First-principles data

RbO3Cl [R3m] by GW (G₀W₀@PBE) => theoretical band gap Eg 8.47 eV
MoRuNi [C2/m], (001) slab, film 6.0 angstroms in thickness by DFT (r2SCAN) => theoretical band gap Eg 0.00 eV
LaMnSi2 [Cmcm], (001) surface, 8.1 Å film by RPBE => theoretical band gap Eg 0.00 eV
Sr2HfO4 [Pbam] by PBE0@PBE => theoretical band gap Eg 5.84 eV
HfSnPt2S8, sheet by DFT (r2SCAN) => theoretical band gap Eg 1.28 eV
CsRbSnI4Br2 [I-4m2] by hybrid DFT (HSE06) => theoretical band gap Eg 0.99 eV
Pr [Fm-3m], (111) surface, 5.2 Å film by DFT (PBEsol) => theoretical band gap Eg 0.00 eV [observed: bulk Pr (P63/mmc): band gap 0 eV (a metal, no gap)]
CdO [Fm-3m], (001) surface, 9.6 Å film by optB86b-vdW => theoretical band gap Eg 0.00 eV [observed: bulk CdO (Fm-3m): band gap 0.8 eV]
CaMgH4 [I41md] by HSE06@PBE => theoretical band gap Eg 4.36 eV
RuNiGeSi [P21], (001) slab, film 9.4 angstroms in thickness by DFT (PBEsol) => theoretical band gap Eg 0.00 eV
lithium hexafluorohafnate (Li2HfF6) [P-31m], (10-10) slab, film 8.6 angstroms in thickness by HSE06@PBE => theoretical band gap Eg 9.69 eV
NbW2S6 [Cm] by rSCAN => theoretical band gap Eg 0.00 eV
dititanium monoxide (Ti2O), (10-10) surface slab, ca. 10 Å thick by PBEsol+U => theoretical band gap Eg 0.00 eV
ordered Ta0.5Nb0.5P2 [Cm], (010) slab, film 4.9 angstroms in thickness by revTPSS => theoretical band gap Eg 0.00 eV
α-tin(II) oxide [P4/nmm], free-standing 2D crystal, 2-layer slab by DFT (LDA) => theoretical band gap Eg 1.16 eV [observed: SnO (P4/nmm): optical gap 4.2 eV (nanostructure, 1 layer, electron energy-loss onset)]
HfZr5CN5 [Cm] by WC => theoretical band gap Eg 0.00 eV